formula; symmetry; case; functional; calculated VBM–CBM gap [eV]; lab value
ordered Ga0.25Al0.75N; C2/m; -1% biaxial strain in the (001) plane; OFR2; 3.29; Ga0.25Al0.75N (alloy, wurtzite, P63mc): band gap = 5.25 eV (film, 300 K, deep-UV photoluminescence)